NaSnN (P6_3mc, hexagonal); HSE06@PBE; calculated minimum direct band gap 2.208 eV
RbH (Fm-3m), on the lattice of CsH; GW (G0W0@PBE); calculated minimum direct band gap 5.275 eV; vs expt.: unstrained RbH (Fm-3m): band gap = 4.91 eV (powder, optical transmission)